Simulation summary

In the lab, TiO2 (P42/mnm) shows a volume of 10.41 Å³/atom (diffraction). TiO2 (Fd-3m) was studied in MACE-MPA-0 (machine-learned potential), where its V/N equals 24.9 A^3/atom. MnRhCl₆ (C2) (spins parallel) was studied in rev-vdW-DF2, where its V/N equals 22.2 A^3/atom. Within r2SCAN meta-GGA, Fe₅Co₃ (I4/mmm) is found to have a V/N of 11.4 A^3/atom. RbKNaBi (P6₃mc) was studied in rSCAN, where its V/N equals 42.1 A^3/atom. TiIn (P4/mmm) was studied in DFT (PBEsol), where its V/N equals 18.6 A^3/atom. Within r2SCAN meta-GGA, Ti3W3Al2C4 (P3m1) is found to have a V/N of 12.2 A^3/atom. SnSSe (P6₃mc) (+1% biaxial strain in the (0001) plane) was studied in rev-vdW-DF2, where its V/N equals 25.1 A^3/atom. Measurements on unstrained LaCuO3 (R-3c) find a volume of 11.54 Å³/atom (diffraction). Within SevenNet-l3i5 (machine-learned potential), LaCuO₃ (R3̄c) (-2% uniaxial strain along [0001]) is found to have a V/N of 11.7 A^3/atom.